Zn<sub>3</sub>Cd<sub>2</sub>S<sub>2</sub>Te<sub>3</sub> in R3m, at 1.5 gigapascals
functional: MACE-MPA-0 (machine-learned potential)
remark: without LO-TO splitting
highest optical phonon frequency at Γ: 286 cm-1

LiNbO3-type MgTiO3 in R3c
functional: MACE-MPA-0 (machine-learned potential)
C44: 63.48 GPa
Poisson's ratio from the Hill-averaged bulk and shear moduli: 0.290
longitudinal sound velocity v<sub>l</sub> (polycrystalline): 8.248 km/s
polycrystalline transverse sound velocity: 4.487 km/s
Debye characteristic temperature from elastic data: 678.5 K
lab value: MgTiO3 (R-3): Debye temperature = 687 K (from elastic constants, from the density and sound velocities measured by Liebermann); MgTiO3 (ilmenite structure, R-3): longitudinal speed of sound = 8.38 km/s (polycrystal), transverse speed of sound = 4.49 km/s (polycrystal)

scheelite-type erbium orthovanadate
functional: hybrid DFT (HSE06)
max. atomic spin moment m<sub>s</sub>: 2.958 μ_B

Na<sub>4</sub>SeS<sub>3</sub> in P3m1
functional: PET-OMat-S (machine-learned potential)
G<sub>VRH</sub>: 13.00 GPa
Young's modulus E in the Hill approximation: 33.07 GPa
maximum phonon frequency at Γ (simulation cell): 427.8 cm-1
formation energy referenced to the P63/mmc phases of NaSe and NaS: 7.311 meV atom⁻¹
Poisson's ratio from the Hill-averaged bulk and shear moduli: 0.272
longitudinal sound velocity v<sub>l</sub> (polycrystalline): 4.192 km/s

As<sub>3</sub>AlN<sub>3</sub>Sb in Cm
functional: PET-MAD-S 1.6 (machine-learned potential)
lowest q = 0 optical phonon frequency ν<sub>opt</sub> (minus sign if imaginary): -215.8 cm-1

AuPt<sub>5</sub> in P4/mmm
functional: PET-OMat-S (machine-learned potential)
remark: without LO-TO splitting
highest optical phonon frequency at Γ: 176 cm-1

vacancy-ordered double perovskite Rb2SnCl6 in Fm-3m, -1% uniaxial strain along [001]
functional: MACE-MPA-0 (machine-learned potential)
V/N: 31 A^3/atom
lab value: unstrained Rb2SnCl6 (Fm-3m): volume = 28.94 Å³/atom (diffraction)

germanium diselenide in I4/mcm
functional: DFT (r2SCAN)
V/N: 23 A^3/atom

Sr<sub>2</sub>H<sub>4</sub>SeS<sub>3</sub> in Cm, uniaxial [001] strain of -2%
functional: HSE06+D3(BJ)
remark: without LO-TO splitting
highest optical phonon frequency at Γ: 2715 cm-1

anatase-type zirconia
functional: PET-OMat-S (machine-learned potential)
V/N: 15 A^3/atom
lab value: ZrO2 (P21/c): volume = 11.70 Å³/atom (diffraction)

Nb2WTiC4 in Cm
functional: DFT (PBEsol)
Debye characteristic temperature from elastic data: 563.3 K

BiSrAsO<sub>6</sub> in P312, biaxially strained by +1.2% in the (0001) plane
functional: hybrid DFT (HSE06)
remark: without LO-TO splitting
highest optical phonon frequency at Γ: 675 cm-1

LaNiGe<sub>2</sub>Sn in I4mm, using the LaPtGe<sub>2</sub>Sn cell parameters
functional: PET-OMat-S (machine-learned potential)
lowest q = 0 optical phonon frequency ν<sub>opt</sub> (minus sign if imaginary): 65.50 cm-1

VSnHf<sub>2</sub>O<sub>8</sub> in Cmm2
functional: DFT (PBEsol)
Debye characteristic temperature from elastic data: 524.8 K

NaCuC2 in P4/mmm
functional: SG4
average electron effective mass: 0.34 m0

Ga<sub>2</sub>Pt<sub>2</sub>Ba in I4/mmm
functional: hybrid DFT (HSE06)
remark: doubtful: it includes the strain energy of another functional's geometry
formation energy from the elements: -0.9 eV per atom